DFT results

1. gaseous HfCp2F2, name: bis(cyclopentadienyl)difluorohafnium: ωB97M-V//ωB97X-D3(BJ) (remark: not checked against measurements; more diffuse functions might bind the anion more; the ion is at best metastable) anion vertical detachment energy 0.14 eV
2. atomic N adsorbed on amorphous SiO2 with 2.1 OSiMe3 and 2.1 OH per nm², coverage 0.69 per nm²: r²SCAN+rVV10 (remark: distant slab atoms move, so it may depend on the cell's size; one small patch, and a learned potential made the glass; the surface is metastable, as it has a lower form; at best metastable, as a reacted form is lower in r2SCAN+rVV10; a bond of the surface opens) net Bader charge on the adsorbate -0.68 e, vacuum level shift on adsorption -0.07 eV, magnitude of the adsorbate's Hirshfeld spin moment 0.66 μB
3. surface reaction CH₃CH(CH)NC(CH₃)NCH(CH)CH₃_ads → CH₃CH(C)NC(CH₃)NCH(CH)CH₃_ads + H_ads on single-crystal Co(0001): RPBE//rev-vdW-DF2 (remark: not checked against measurements) reaction energy (each species adsorbed separately) -0.13 eV
4. diplatinum silicide (space group I4/mmm), interstitial Pt: RPBE + defect scattering theory (remark: not checked against measurements; may depend on the cell's size; spin-orbit coupling would change it) residual resistivity in the dilute limit (averaged over directions) 14.2 μΩ cm per at.%
5. reaction Ru(C6H6)* + O* → Ru* + cyclo[CH(O)CHCHCHCHCH]* on Ru(10-11): r²SCAN+rVV10//rev-vdW-DF2 (remark: the same calculation in rev-vdW-DF2 missed its lab check; the saddle is only one stage's, and another may be higher; DFT didn't follow the whole path) activation barrier from the separately adsorbed reactants 2.43 eV
6. clean TiN(100) surface, reaction ethanedithiol → C2H5S2* + H* (by S-H scission, on the surface's metal atoms; ethanedithiol = 1,2-ethanedithiol), A = 1.16 nm², P = 10 Pa: transition-state theory on rev-vdW-DF2//r²SCAN+rVV10 (remark: this method missed its lab check on sticking probabilities; a structure isn't fully relaxed; with estimated vibrations) log10 of the reverse rate constant in s⁻¹ (250 °C) 5.4, log10 of the reaction probability per collision (250 °C) -0.6
7. gaseous GaF3(C2H4), name: (ethylene)trifluorogallium: ωB97M-V//ωB97X-D3(BJ) (remark: not checked against measurements) vertical ionization energy 12.30 eV, adiabatic ionization energy (the cation is in loosely held pieces) 10.46 eV, adiabatic electron affinity (the anion is rearranged) 1.80 eV, anion vertical detachment energy (the anion is rearranged) 3.22 eV
8. NF₃ adsorbate on a hydroxylated monoclinic ZrO₂(-111) surface with a bridging OH coverage of 4.5 per nm², associative (non-dissociative) adsorption at 0.75 nm⁻²: ωB97M-V//r²SCAN+rVV10 (remark: not checked against measurements; at best metastable, as a reacted form is lower in r2SCAN+rVV10) adsorption energy (negative if bound) -0.46 eV
9. amorphous InGaZnO₄ generated with a cooling rate of 3 K/ps, O vacancy holding two H (charge +1; as H2; the missing O was bonded to 1 In, 1 Ga and 1 Zn; nearest metals In at 2.1 Å, Zn at 2.4 Å, Zn at 2.9 Å, Ga at 3.0 Å and Ga at 3.2 Å): r2SCAN (remark: not checked against measurements; a learned potential made the glass; it may ionize in a larger cell; this form is never the stable one in HSE06) standard deviation of the whole ESR pattern from In, Ga and H hyperfine splittings 666.2 mT, standard deviation of the whole ESR pattern from In, Ga and H hyperfine splittings (without the nucleus that adds most) 10.4 mT, participation ratio of the spin (as a share of a cell of about 170 atoms) 0.027
10. amorphous In-Ga-Zn-O (In:Ga:Zn = 2:3:1), O atom (bonded to 2 Ga and 1 Zn at 1.83 to 1.98 Å), pristine, quenched model 2: r²SCAN with semicore states (remark: such values missed their lab check; a learned potential made the glass) quadrupole coupling C_Q of ¹⁷O 5.17 MHz
11. 4H-silicon carbide, vacant Si site adjacent to an O substitutional on C, 4H polytype, charge -1, spin 1/2, on the hexagonal site of C and the quasi-cubic site of Si, about C1 symmetry, nucleus: Si with 4 C at 1.84 to 1.90 Å, 1.84 Å from the atom with the most spin: r²SCAN on HSE06 geometries net spin on the atom (in its Voronoi cell) 0.011 electrons
12. SiH3(NiPr2) adsorbed on amorphous Si3N4 with 4.3 NH2 and 4.3 NH per nm², coverage 0.86 per nm², intact: RPBE-D3//r²SCAN+rVV10 (remark: not checked against measurements; one small patch, and a learned potential made the glass; the surface is metastable, as it has a lower form) adsorption energy (negative if bound) -0.66 eV
13. non-crystalline SiOₓ of composition x = 1.5 (Si₄₄O₆₆ cell), reaction Si-Si + HF → Si-F + H-Si of one molecule with one Si-Si bond, at one 2.33 Å bond selected for low transition-state energy, attacked Si coordinated by 2 O and 2 Si, leaving Si by 2 O and 2 Si, its other bonds at 101°, 111° and 122° to the breaking bond: PBE0-D3(BJ) on r²SCAN+rVV10 geometries (remark: the glass is a bond-switching model) calculated gap of the cell at Γ (before the molecule comes) 4.58 eV, calculated gap of the cell at Γ (with the molecule beside it, before it reacts) 4.63 eV, calculated gap of the cell at Γ (in the product) 4.89 eV
14. 4H-SiC (P63mc) with a substitutional P concentration of 1.3×10²¹/cm³ (2.78% of Si lattice sites), ordered neutral k-site dopants, 4 C neighbors, undoped-host lattice (r2SCAN), site sym. 3m, w/o SOC: r2SCAN (remark: not checked against measurements; another form is close in energy, and other methods may prefer it) Fermi level above the conduction band edge (undoped host with as many electrons in rigid bands) 0.378 eV, density of states at the Fermi level (undoped host with as many electrons in rigid bands) 7.7e+21 per eV per cm³
15. surface reaction SiHCl_ads → SiH_ads + Cl_ads on single-crystal W(110): harmonic transition-state theory on optB88-vdW//rev-vdW-DF2 (remark: the same calculation in rev-vdW-DF2 missed its lab check on barriers) log10 of the forward rate constant in s⁻¹ (200 °C) 7.4, log10 of the forward rate constant in s⁻¹ (300 °C) 8.2, log10 of the forward rate constant in s⁻¹ (400 °C) 8.8, log10 of the backward rate constant in s⁻¹ (300 °C, per site at unit coverages) 1.6
16. amorphous In-Ga-Zn-O (In:Ga:Zn = 4:1:1), O atom (bonded to 3 In; to 3 In and 1 Ga without the defect; 2.87 Å from the defect) at an O vacancy holding one H (charge -1; as H on metal; the missing O was bonded to 1 In and 2 Ga; nearest metals Zn at 1.7 Å, In at 1.8 Å, In at 2.3 Å, In at 2.4 Å and Ga at 3.5 Å): r2SCAN (remark: not checked against measurements; a learned potential made the glass; metals trap two of the electrons, and in HSE06 such forms are almost never as stable as charge +1; without the cell's charged background, about 0.2 eV higher per unit of positive charge; with the core hole its sign may differ) initial-state O 1s binding-energy shift (relative to its element's mean in the defect-free film) -0.38 eV, initial-state O 1s binding-energy shift (relative to the same atom without the defect) -0.13 eV
17. the gas-phase reaction AlBr3 + H2O → AlBr2(OH) + HBr: transition-state theory on ωB97M-V//PBE0-D3(BJ) (remark: not checked against measurements; the saddle lies below the separated products; the reactants first form a complex; the barrier from the reactants' complex may be much higher) log10 of the rate per molecule in s⁻¹ under 100 Pa of the co-reactant (200 °C) 4.8, log10 of the rate per molecule in s⁻¹ under 100 Pa of the co-reactant (300 °C) 4.6, log10 of the rate per molecule in s⁻¹ under 100 Pa of the co-reactant (400 °C) 4.5
18. Mg and Zr co-doped wurtzite AlN (12.5% and 12.5% of cation sites, respectively), no applied stress, one quasirandom Al₃₆Mg₆Zr₆N₄₈ supercell, lowest-energy route found for polarity inversion of 48 f.u., path unconstrained: r2SCAN (remark: not checked against measurements) switching barrier 62.7 meV per formula unit
19. the aqueous cleavage of the Ge-H bond of Ge(SiH3)(OH)2-H (a cluster model of SiGe) by F⁻, 3 further explicit waters, etchant at 1 mol/L, associative path: DLPNO-CCSD(T)/CBS//B3LYP-D4 plus ωB97M-V/SMD solvation (remark: this method missed its lab check) Gibbs energy of the reactant complex relative to the separated reactants (25 °C) 28.7 kJ/mol, Gibbs energy of the first transition state relative to the separated reactants (Ge-F forms, 25 °C) 51.9 kJ/mol, Gibbs energy of the first intermediate relative to the separated reactants (adduct, 25 °C) 48.8 kJ/mol, Gibbs energy of the second intermediate relative to the separated reactants (with the bond broken and a new group on the center, 25 °C) 144.2 kJ/mol, Gibbs energy of the product complex relative to the separated reactants (25 °C) 18.2 kJ/mol
20. Si₀.₅Ge₀.₅(100)-(2×1):Cl (one Cl per dimer atom), etch step (*Ge)2(*GeCl)SiCl + HCl(g) → (*Ge)(*GeCl)SiCl2 + *GeH (HCl breaking the Si-Ge back bond), Si site with initial bond lengths Si-Cl 2.04 Å and Si-Ge 2.38, 2.39, 2.46 Å, breaking the 2.38 Å bond, 1.22 nm² cell: transition-state theory on HSE06-D3(BJ)//r²SCAN+rVV10 with a ωB97M-V cluster correction (remark: r2SCAN+rVV10 missed its lab check on barriers; one random arrangement of the alloy) log10 of the rate of crossing the barrier in s⁻¹ (from the gas at 1 Torr, per free site, 25 °C) -25.8, log10 of the rate of crossing the barrier in s⁻¹ (from the gas at 1 Torr, per free site, 250 °C) -13.6, log10 of the rate of crossing the barrier in s⁻¹ (from the gas at 1 Torr, per free site, 600 °C) -6.9, log10 of the rate constant of crossing the barrier in s⁻¹ (from the adsorbed state, 25 °C) -19.5, log10 of the rate constant of crossing the barrier in s⁻¹ (from the adsorbed state, 250 °C) -6.4
21. cubic gallium antimonide, Al substitutional on Ga: DD-RSH-CAM distance from the Al atom to its nearest neighbour, Sb (charge 0) 2.64 Å, displacement of the Al atom from the lattice site (charge 0) 0.01 Å
22. rocksalt-TiN(001)/fcc-Al(111) interface, bottom-up layer order, 10:12 surface-cell ratio, up to 3% applied strain, close-packed rows parallel: r²SCAN + Landauer transport (remark: this method missed its lab check on sharp joins of pure metals; an idealized interface) specific resistance 1.08 fΩ m², mean electron reflection probability (incident from the lower TiN) 53.3 %, mean electron reflection probability (incident from the upper Al) 60.7 %, Landauer conductance per area 0.5268 ×10¹⁵ S/m²
23. tetragonal (P42/nmc) HfO2 with Y on 6.25% of the cation sites and Nb on 6.25% of the cation sites, stress-free, one quasi-random Hf28Y2Nb2O64 cell: r2SCAN (remark: not checked against measurements; the tetragonal cell is distorted, and is tetragonal only on average; the cell is held, and may deform if free) mean optical permittivity 4.76
24. isolated Ir⁰–Pb⁰ atom pair, lowest state found, impact parameter b = 0, vs. E_cm: scalar-relativistic ωB97M-V (remark: not checked against measurements; lacks spin-orbit coupling, which matters here) distance of closest approach (at 1 eV) 1.995 Å, distance of closest approach (at 3 eV) 1.925 Å, distance of closest approach (at 10 eV) 1.777 Å, distance of closest approach (at 30 eV) 1.569 Å, distance of closest approach (at 100 eV) 1.302 Å
25. the gas-phase dissociative ionization e⁻ + n-C6H14 → nBu⁺ (rearranged) + C2H5 + 2 e⁻, parent molecule: hexane: PBE0-D3(BJ)//ωB97X-D3(BJ) thermochemical threshold energy at 0 K 10.62 eV
26. amorphous In-Ga-Zn oxide (In:Ga:Zn = 5:1:3), In atom (bonded to 5 O; 4.00 Å from the defect) at an O vacancy holding one H (charge +1; as H on metal; the missing O was bonded to 2 In and 2 Zn; nearest metals Zn at 1.7 Å, In at 2.5 Å, In at 2.7 Å, Zn at 2.8 Å and Ga at 3.1 Å): r2SCAN (remark: such values missed their lab check, which had only other elements; a learned potential made the glass; includes a lasting rearrangement of the glass) quadrupole coupling C_Q of ¹¹⁵In 119 MHz, field-gradient asymmetry η 0.75
27. reaction acac* → CH3CCHC(CH3)O* + O* on Al-terminated RuAl(100), acac: acetylacetonate: RPBE//rev-vdW-DF2 activation barrier from the adsorbed reactant 0.64 eV
28. interstitial C at the coincidence interface of tetragonal MoSi2(110) with two sheets of graphene, one solute atom in 0.71 nm², cells matched 4:13 at the surfaces, in-plane twist 13.9°, graphene strains 2.1% and 1.8%: rev-vdW-DF2 (remark: the same calculation in r2SCAN missed its lab check; an idealized interface, with no sites tried inside the graphene) Rice-Wang change in the work of separation per solute atom (negative if embrittling) (solute on the graphene fracture surface) 5.55 eV
29. P21/c monoclinic ZrO₂ with 3.12% Ga and 3.12% Sc cation-site substitution and 1.56% compensating O-site vacancies, 0 GPa, Zr₃₀GaScO₆₃ quasirandom supercell, single configuration: r2SCAN (remark: not checked against measurements) energy relative to the polar Pca21 phase -46.5 meV per formula unit
30. gaseous InH2Me, name: dihydrido(methyl)indium: ωB97M-V//ωB97X-D3(BJ) In 5p share of the extra electron's orbital in the relaxed anion 69 %, In 5s share of the extra electron's orbital in the relaxed anion 14 %, H 1s share of the extra electron's orbital in the relaxed anion 8 %, share of the extra electron's orbital in the relaxed anion that lies outside the free atoms' occupied shells 5 %, root-mean-square radius of the extra electron's orbital in the relaxed anion 2.2 Å
31. IrSi (space group Pnma): r2SCAN lattice constant a 5.548 Å, lattice constant b 3.262 Å, lattice constant c 6.273 Å; vs observed: a = 5.558, b = 3.211, c = 6.273 Å (diffraction, on the paper's own axes)
32. dissociative electron capture by gaseous InH₃(PH₃) to give InH₂(PH₃)⁻ and atomic hydrogen: ωB97M-V//ωB97X-D3(BJ) (remark: not checked against measurements) thermochemical threshold energy at 0 K 1.91 eV